Simulation summary

* FeNiB2 (space group P21/m, no. 11): DFT (PBEsol) average volume per atom 8 Å³/atom
* ZrTi3 (space group P63/mmc, no. 194): PET-MAD-S 1.6 (machine-learned potential) average volume per atom 19 Å³/atom
* Ga4PAs2Sb (space group P-42m): GFN1-xTB (tight binding) average volume per atom 25 Å³/atom
* Ba3Zn3AsPTeO14 (space group P3, no. 143): DFT (PBE) average volume per atom 15 Å³/atom
* SnSiGe2O8 (space group P-1, no. 2): rigid-ion Morse (force field) average volume per atom 10 Å³/atom
* MgCdZn2O4 (space group Cm, no. 8): DFT (PBEsol) average volume per atom 13 Å³/atom
* ZnIn2Te4 (space group I-4, no. 82): WC average volume per atom 32 Å³/atom
* TiCrSb2 (space group P-3m1, no. 164): DFT (PBEsol) average volume per atom 20 Å³/atom
* Ta3Pb (space group Pm-3n, no. 223): DFT (PBEsol) average volume per atom 19 Å³/atom
* InBPAs (space group P3m1, no. 156): DFT (PBEsol) average volume per atom 19 Å³/atom
* thortveitite-type Cd2As2O7 (space group C2/m): MACE-MPA-0 (machine-learned potential) average volume per atom 15 Å³/atom; vs lab value: volume 13.55 Å³/atom (293 K, diffraction)
* Mg3ZnSe4 (space group Cmmm, no. 65): r2SCAN meta-GGA average volume per atom 20 Å³/atom